Computed values

Q: What does r²SCAN give for CaZn2P2 (P-3m1)?
A: The net magnetic moment is 0.0 μB per atom.

Q: What does r2SCAN+rVV10 give for a Ba2HfTiO6(100) slab (Fm-3m)?
A: The surface energy is 1.4 J/m².

Task: estimate the an optimally tuned hybrid (PBE-based) result for TiGeO4 (Cmmm).
Answer: tuned share of exact exchange at short range 24.5 % and spread of the Wannier function that it's tuned on 0.91 Å²

Task: estimate the G₀W₀@r2SCAN (with r2SCAN's spin-orbit coupling added) result for Mg3ZnTe4 (I-42m).
Answer: computed least direct gap by G0W0 with spin-orbit coupling 3.42 eV and computed excess of the least direct gap over the band gap by G0W0 with spin-orbit coupling 0.00 eV

Task: estimate the RPBE result for TaCoB (Pmmn) (compare: elements).
Answer: volume in RPBE 11.15 Å³ per atom, formation energy in RPBE -0.604 eV per atom and largest moment on an atom in RPBE 0.66 μB

Q: What does a fit to the RPA's screening (on r2SCAN's bands) give for CdAlSbSe (R3m)?
A: The inverse range of the screening is 1.15 Å⁻¹.

Task: estimate the r²SCAN result for the neutral Zn vacancy (VZn) in Ag2ZnSiTe4 (I-4) (at the Zn-rich extreme).
Answer: formation energy 1.8 eV

Task: estimate the r2SCAN+rVV10 result for HgZn3Te4 (Pmn21).
Answer: binding energy of a hydrogen-like donor 9.0 meV, orbital radius of a hydrogen-like donor 67.2 Å and static permittivity that screens a point charge 11.9

Task: estimate the r²SCAN result for Ni4Al3Si (Im-3m).
Answer: shear modulus 82 GPa and Young's modulus 215 GPa

Q: What does r²SCAN give for the (10-11) surface of Mg2Hg7 (P-3m1) (remark: on (10−11), with the saddle 0.10 eV below the gas)?
A: The barrier to splitting gaseous H2O in r2SCAN is 0.00 eV.

Q: What does r²SCAN give for the neutral N vacancy (VN) in Ti8C4N3 (C2/m) (at the N-rich extreme)?
A: The formation energy is 3.2 eV.

Experimentally, TiTe2 (P-3m1) has a band gap of 0 eV (metallic, no gap).
Task: estimate the r2SCAN+D4 result for 1T-titanium(IV) telluride (P-3m1).
Answer: computed band gap 0.0 eV

Task: estimate the r²SCAN result for the (001) surface of ZrNbN2 (P4/mmm).
Answer: surface energy 1.5 J/m²

Task: estimate the r²SCAN result for a Nb6Ni6Zn(01-12) slab (R-3m).
Answer: surface energy 2.5 J/m²

Q: What does r²SCAN give for Zr2FeSi2 (C2/m)?
A: The net magnetic moment is 0.0 μB per atom.

Q: What does r²SCAN give for a BaAgIn4(150) slab (Cmcm)?
A: The surface energy is 0.6 J/m².

Q: What does r2SCAN+rVV10 give for a LaIn3I6(11-1) slab (P21/c)?
A: The surface energy is 0.2 J/m².

Task: estimate the HSE result for NaErP2S6 (P-1) (remark: 4f levels left out).
Answer: computed band gap 3.5 eV

Task: estimate the r2SCAN+rVV10 result for the (010) surface of Sc3Sb2Se (Immm).
Answer: surface energy 0.7 J/m²

Q: What does r²SCAN give for RbSmO2 (R-3m)?
A: The binding energy of a hydrogen-like donor is 59.12 meV, the orbital radius of a hydrogen-like donor is 7.9 Å and the static permittivity that screens a point charge is 15.6.

Q: What does r2SCAN+U+rVV10 give for tetragonal perovskite TiSnO3?
A: The formation energy is -2.5 eV per atom.

Task: estimate the r²SCAN result for La2Te4O11 (C2/c).
Answer: shear modulus 31 GPa and Young's modulus 77 GPa

Task: estimate the r²SCAN result for a Rh2Cu3(0001) slab (R-3m).
Answer: adsorption energy of H by r2SCAN -0.47 eV, adsorption energy of S by r2SCAN -1.731 eV and adsorption energy of H less that of S by r2SCAN 1.26 eV

Q: What does r²SCAN give for a Mn3Co2RhAs3(120) slab (Amm2)?
A: The work function is 4.3 eV.